- Ge1 Li2 O3(100) slab (Cmc2₁, orthorhombic), 9.6 Å film: GGA-PBE electron affinity 2.32 eV
- Al1 Ga2 N2 P1 (P3m1, trigonal), Oᵢ[0] center, 36-atom cell: GGA-PBEsol largest shift of a host atom 0.520 Å
- S2 Se5 Si2 Sn2 Te1, sheet: PET-OMat-S (machine-learned potential) energy of mixing from SnSiSSe3 and SnSiSTe3 as such sheets 13.91 meV/atom
- Al4 As2 P1 Sb1 (Pmm2, orthorhombic), V(Sb)[0] center, 32-atom cell: GGA-PBEsol (remark: doubtful: the result may have an error that comes from the set-up or the analysis) largest spin moment on one atom 0.050 μB
- Ge1 Si1 Sn2 (R3m, rhombohedral), V(Sn)[0] center (next to 1 Si and 3 Sn), 28-atom cell, from the pure elements: GGA-PBEsol (remark: doubtful: it includes the strain energy of another functional's geometry) formation energy 0.81 eV
- Li4 S1 Se1 (R3̄m, rhombohedral), P(S) center, 1 in 4: r²SCAN net spin moment of the cell 1 μB, largest spin moment on one atom 0.254 μB
- O4 Si1 Sn1 (C2, monoclinic): PBE+D3(BJ) formation energy -1.90 eV/atom
- As5 Ga1 In4(100) slab (Imm2, orthorhombic), 4.3 Å film: GGA-PBE electron affinity 3.63 eV
- face-centered cubic Co(111) slab, 10.2 Å film: GGA-PBE mean distance to the nearest neighbour 2.458 Å, distance between the film's outermost nuclei 8.075 Å, shortest distance between two atoms 2.448 Å
- GaP (R-3m), neutral Ga vacancy, 28-atom cell: rSCAN computed widest gap near the Fermi level 0.451 eV, computed gap between filled and empty levels 0.000 eV; vs experiment: undoped GaP (sphalerite, F-43m): band gap 2.24 eV (298 K)
- AlBN2, (11-20) film, about 9 Å thick ({110} on the underlying cubic axes): HSE06@PBE computed smallest direct gap 3.831 eV
- Pb2SeTe (R-3m), (11-20) surface, 8.9 Å film: LAK ionization energy 4.85 eV
- Al1 B1 P2(010) slab (Cm, monoclinic), 8.3 Å film: GGA-PBEsol work function 5.05 eV
- Al1 Ru1 (R3̄m, rhombohedral): GGA-PBEsol volume 13.2 Å³/atom; vs experiment: Al1 Ru1 (Pm-3m): volume 13.39 Å³/atom (diffraction)
- S2 Te1 Zr3 (R32, rhombohedral): GGA-PBE density 6.385 g/cm³, mean distance to the nearest neighbour 2.702 Å, lattice constant a 6.220 Å, lattice constant c 10.84 Å, mean distance from Te to its 6 nearest neighbours 2.799 Å, mean distance from S to its 6 nearest neighbours 2.729 Å
- Mo1 Ta1 (Cmmm, orthorhombic), V(Mo)[0] center, 32-atom cell: r2SCAN+SOC density of states within about 0.4 eV of the Fermi level 0.751 states/eV per atom
- CsW2O6 (Fd-3m): GGA-PBE volume 15.8 Å³/atom
- As1 La1 Mn1, (100) film, about 8 Å thick (on the ordered crystal's own axes): r²SCAN (remark: doubtful) work function 2.64 eV
- ThCr2Si2-type BaRu₂As₂: PET-OMat-S (machine-learned potential) volume 22.0 Å³/atom
- α-MnTe(101̄0) slab, 7.3 Å film: LDA (remark: not the ground state; doubtful: it includes the strain energy of another functional's geometry) surface energy 0.74 J/m2
- Si2GeSn (P3m1), (11-20) surface, 4.1 Å film, hydrogen-capped: r²SCAN computed band gap 2.82 eV
- Mo1 Ni1 P2(112̄0) slab (P6₃/mmc, hexagonal), 5.0 Å film: GGA-PBEsol surface energy 2.13 J/m2
- Al1 In1 P1 Sb1(112̄0) slab (R3m, rhombohedral), 4.3 Å film: r²SCAN electron affinity 3.59 eV
- Li3 S3 Sb1 (R3̄, rhombohedral): GGA-PBEsol volume 19.5 Å³/atom
- TiAsCl, sheet: HSEsol computed widest gap near the Fermi level 1.314 eV, computed gap between filled and empty levels 1.314 eV
- Nb1 O5 V1 (Pnma, orthorhombic), Sn(V) center, 1 in 4: GGA-PBEsol (remark: doubtful) substitution energy 6.02 eV
- Fe1 Ni1(001) slab (C2/m, monoclinic), 12.8 Å film: GGA-PBEsol computed band gap 0.00 eV
- Ru2 Ta1 V1 (P4/mmm, tetragonal): GGA-PBE density of states within about 0.2 eV of the Fermi level 0.972 states/eV per atom, mean Fermi velocity 3.512 10⁵ m/s
- Cd1 Na1 (Pmmn, orthorhombic): PET-OMAD-S (machine-learned potential) formation energy 0.00 eV/atom
- Ge1 Si1(100) slab (Pmma, orthorhombic), 7.9 Å film, hydrogen-capped: GGA-PBEsol distance between the film's outermost nuclei other than H 5.889 Å, shortest distance between two atoms other than H 2.345 Å
- Br6 Cs2 K1 Rb3 (Cmmm, orthorhombic): GGA-PBE static dielectric constant 11.8
- 3R-LaCuO₂(112̄0) slab, 3.8 Å film: GGA-PBEsol electron affinity 1.75 eV